First-principles data

NiCu$_{6}$Zn (space group P4/mmm), -0.75% (001) biaxial strain | SevenNet-0 (machine-learned potential) | energy relative to the unstrained cell 0.466 meV/atom | mean in-plane stress, positive in tension -0.853 GPa
NbGeW$_{2}$Si$_{2}$ (space group Amm2) | PET-OMAD-S (machine-learned potential) | energy of formation 0.0 eV per atom
BaCaRh$_{4}$In$_{2}$ (space group P2/m), +3.6% biaxial (001) strain at constant perpendicular cell length | r2SCAN meta-GGA | mean distance to the nearest neighbour 2.740 Å | shortest distance from In to its first shell of neighbours 2.711 Å | longest distance from In to its first shell of neighbours 2.756 Å
NbPdSi (space group Pnma), +2% uniaxial strain along [100], other dimensions held | r2SCAN meta-GGA | mean distance to the nearest neighbour 2.519 Å | shortest distance from Si to its first shell of neighbours 2.425 Å | longest distance from Si to its first shell of neighbours 2.773 Å
TaWS$_{2}$Se$_{2}$ (space group P-3m1) | r2SCAN+D3(BJ) | elastic constant C33 59.61 GPa | elastic constant C44 12.82 GPa | Poisson's ratio (Hill average) 0.242
Zn6SSe2Te3 (space group Pmm2) | PET-MAD-S 1.6+D3(BJ) (machine-learned potential) | volume 25 Å³ per atom
Pt$_{2}$PdFe$_{3}$ (space group P3m1) | rMS-RPBEl | density of states within about 0.2 eV of the Fermi level 0.799 states/eV per atom | spin polarisation near the Fermi level -54.75 % | largest spin moment on one atom 3.123 μB
PbScAuSe3 (space group P21/m) | PBE0 | calculated smallest direct gap 1.561 eV
Ge8SiC7 (space group P3m1), -0.8% biaxial strain in the (0001) plane | r2SCAN+rVV10 | density of states within about 0.4 eV of the Fermi level 0.227 states/eV per atom | energy relative to the unstrained cell 1.561 meV/atom | mean in-plane stress, positive in tension -2.249 GPa
CoNi$_{4}$Al$_{5}$ (space group P3m1), 2 GPa | GGA-PBEsol | density of states within about 0.2 eV of the Fermi level 0.688 states/eV per atom | spin polarisation near the Fermi level -21.62 % | largest spin moment on one atom 1.081 μB
TiTa2NiSi4 (space group Pmm2), at 3 GPa | MACE-MPA-0 (machine-learned potential) (remark: doubtful: it relaxed to a cell whose proportions differ from the given one's by over 8%) | volume 14 Å³ per atom
Ag$_{2}$CuSn (space group P3m1) | PET-OMat-S (machine-learned potential) | energy of formation 0.1 eV per atom
Ir$_{3}$CuZn$_{4}$ (space group Cmcm) | r2SCAN meta-GGA | volume 13 Å³ per atom
magnesium orthostannate (space group C2/m) | GGA-PBEsol | mean electron mass 0.29 electron masses
W$_{4}$BC (space group P2/c), -1.5% (100) biaxial strain | OFR2 | calculated band gap 0.0 eV
Y$_{5}$LiIn$_{4}$ (space group P4/mmm) | r2SCAN meta-GGA | density of states within about 0.2 eV of the Fermi level 0.639 states/eV per atom
Ni$_{2}$PdSn$_{2}$ (space group P3m1) | PBEsol+DMFT | largest lasting moment of a d shell in the paramagnet 0.081 μB | largest instantaneous moment of a d shell 0.981 μB | mass enhancement of the quasiparticles 1.261
UCo$_{2}$ (space group Fd-3m) | optPBE-vdW | calculated band gap 0.0 eV [measured: band gap = 0 eV (a metal, no gap)]
AuS$_{2}$Cl (space group C222$_{1}$), fixed AuS$_{2}$Br cell | DD-r2SCANH | calculated smallest direct gap 2.210 eV
wolframite-type magnesium molybdate | HSE06 hybrid DFT | calculated band gap 3.9 eV [measured: MgMoO4 (C2/m): band gap = 4.97 eV (single crystal, optical absorption edge)]
FePt$_{6}$Zn (space group P4/mmm) | GGA-PBEsol (remark: doubtful) | magnetocrystalline anisotropy (positive for an easy axis) 0.021 meV/atom | magnetocrystalline anisotropy per volume (positive for an easy axis) 0.236 MJ/m³
Ti$_{4}$CoAl$_{3}$ (space group Cm) | r2SCAN meta-GGA | energy of formation -0.2 eV per atom
PbSi$_{5}$ (space group Fmm2), -1% uniaxial strain parallel to [100] | GGA-PBEsol | volume 24 Å³ per atom
B$_{2}$Al$_{4}$N$_{3}$As$_{3}$ (space group P3m1) | r2SCAN meta-GGA | calculated band gap 0.0 eV